Calculated properties

compound; space group; case; expt.; theory; remark; result
Au2Zn; Fd-3m; -; -; PBE; -; volume 19.4 Å³/atom
BAs; -; sheet; -; WC; -; theoretical smallest direct gap 0.766 eV
Sn2GeSi7; R3m; -1.5% biaxial strain in the (0001) plane; -; PET-OMAD-S (machine-learned potential); -; "energy relative to the unstrained cell 4.737 meV/atom; mean in-plane stress, positive in tension -2.272 GPa"
PtIr3Ge4; Pm; -; -; PET-OMat-S (machine-learned potential); -; energy of formation -0.37 eV/atom
YScSi; I4/mmm; -; -; r2SCAN; -; theoretical band gap 0.00 eV
1T-HfSe2; -; applied [11-20]–[0001] shear of +3.6%; -; rev-vdW-DF2; -; "hole mass (harmonic mean over directions) 0.276 m_e; energy relative to the unstrained cell 1.157 meV/atom; shear stress 0.408 GPa"
Ge2ZrTiO6; P4/mmm; at 4 GPa; -; mBJ; -; theoretical smallest direct gap 2.518 eV
ordered Hf0.75Zr0.25O2; P-4m2; under biaxial strain of +2.4% in the (001) plane; -; PBE; -; "lattice constant a 3.684 Å; lattice constant c 10.39 Å; density 8.884 g/cm³; mean distance to the nearest neighbour 2.091 Å; shortest distance from Hf to its first shell of neighbours 2.088 Å; longest distance from Hf to its first shell of neighbours 2.089 Å"
AsSb; R3m; -; band gap 0 eV (metallic, no gap); r2SCAN; -; theoretical band gap 0.00 eV
MgCoO2; P3m1; -; -; SevenNet-0 (machine-learned potential); without LO-TO splitting; top optical phonon 491 cm-1
trigonal GeSb4Te7; -; under biaxial strain of -1% in the (0001) plane; unstrained GeSb4Te7 (trigonal, P-3m1): a = 4.25, c = 23.852 Å, density 6.503 g/cm³ (calculated from lattice parameters); rVV10; -; "lattice constant a 4.334 Å; lattice constant c 24.20 Å; density 6.128 g/cm³; mean distance to the nearest neighbour 3.062 Å; shortest distance from Ge to its first shell of neighbours 3.043 Å; longest distance from Ge to its first shell of neighbours 3.043 Å"
Pt; -; under biaxial strain of +2.4% in the (111) plane, other dimensions fixed; -; LDA; -; "mean distance to the nearest neighbour 2.781 Å; shortest distance from Pt to its first shell of neighbours 2.781 Å; longest distance from Pt to its first shell of neighbours 2.825 Å"
HfZr2Nb2N5; Immm; +3% biaxial strain in the (001) plane, other dimensions held; -; PBEsol; -; "mean distance to the nearest neighbour 2.248 Å; shortest distance from Nb to its first shell of neighbours 2.223 Å; longest distance from Nb to its first shell of neighbours 2.306 Å"
Sr2HfGeO6; Fm-3m; at 5 GPa; -; HSE03; -; theoretical band gap 6.22 eV
GaAl3P3As; R3m; +1% uniaxial strain along [0001]; -; PBEsol; -; "hole mass (harmonic mean over directions) 0.293 m_e; energy relative to the unstrained cell 0.906 meV/atom; uniaxial stress, positive in tension 1.437 GPa"
B2 CoAl; -; -; Young's modulus 294 GPa (B2); r2SCAN; -; "density of states within about 0.2 eV of the Fermi level 0.360 states/eV per atom; mean Fermi velocity 3.275 10⁵ m/s; shear modulus (Hill average) 134.1 GPa; Young's modulus (Hill average) 328.7 GPa; elastic constant C11 333.2 GPa; elastic constant C12 132.6 GPa"
Na2LaNdO4; I-4m2; -; -; PBEsol; -; volume 15.5 Å³/atom
Ti2FeAlO6; Pmm2; -; -; vdW-DF-C09; doubtful: it includes the strain energy of another functional's geometry; energy of formation -2.39 eV/atom
AuAlO2; P4/mmm; -; -; r²SCAN+D3(BJ); -; energy of formation -1.22 eV/atom
wurtzite CdO; P63mc; +3% biaxial strain in the (11-20) plane, other dimensions held; -; PET-OMat-S (machine-learned potential); -; lowest optical phonon at the zone centre (negative if imaginary) 62.74 cm⁻¹
ThCr2Si2-type SrPd2Sb2; I4/mmm; -; -; PBEsol; -; volume 23.2 Å³/atom
Cr2VAs2I2; C2/m; uniaxial [001] strain of +2.4%, laterally clamped; -; PBEsol; -; "mean distance to the nearest neighbour 2.553 Å; shortest distance from As to its first shell of neighbours 2.447 Å; longest distance from As to its first shell of neighbours 2.505 Å"
ScInGa2O6; P3m1; under biaxial strain of -0.5% in the (0001) plane; -; PBEsol; -; volume 11.5 Å³/atom
InBSb2; P-4m2; -; -; HSE03; -; theoretical band gap 0.00 eV
HfZrSnSe6; -; ultrathin sheet, using the HfZrTiSe6 cell parameters; -; PBE; -; ionization energy 5.51 eV
SnReS4; P-6m2; at 1 GPa; -; optB86b-vdW; -; density of states within about 0.2 eV of the Fermi level 0.396 states/eV per atom
GaAlWO6; P-421m; under biaxial strain of -1% in the (001) plane; -; PBE; -; volume 10.2 Å³/atom
Pb3AsPO8; R3m; -; -; rev-vdW-DF2; -; energy of formation -1.72 eV/atom
BiSbSTe2; R3m; under biaxial strain of +1% in the (0001) plane; -; PBE+D3(BJ); -; "lattice constant a 4.239 Å; lattice constant c 28.60 Å; density 6.919 g/cm³; mean distance to the nearest neighbour 2.936 Å; shortest distance from Bi to its first shell of neighbours 3.034 Å; longest distance from Bi to its first shell of neighbours 3.284 Å"
YNbSi4; I4/mmm; -; -; MACE-MPA-0 (machine-learned potential); -; energy of formation -0.10 eV/atom
ordered GaP0.5As0.5; P-4m2; -; -; LDA; -; volume 20.9 Å³/atom
In2GaBi3; P3m1; -; -; PET-OMAD-S (machine-learned potential); -; elastic constant C44 12.61 GPa